Calculated properties

1. PdZr3S6 (P31m): r²SCAN volume per atom 21.8 Å^3/atom
2. BiCu (Pmma, No. 51): vdW-DF-cx volume per atom 21.2 Å^3/atom
3. CaNaSb (Pnma, No. 62): r2SCAN+rVV10 volume per atom 28.7 Å^3/atom
4. CaTl2In (P4/mmm): GGA-PBEsol volume per atom 26.4 Å^3/atom
5. LiMg2In2 (Cmcm): GGA-PBEsol volume per atom 21.3 Å^3/atom
6. Li2MgNi3N3 (P-62m): r²SCAN volume per atom 13.0 Å^3/atom
7. Ga3AlSn4O16B4 (P-1, No. 2): r²SCAN volume per atom 12.2 Å^3/atom
8. ZrCu2Zn (Fm-3m): r2SCAN+rVV10 volume per atom 14.4 Å^3/atom; vs observed: volume 14.75 Å³/atom (diffraction)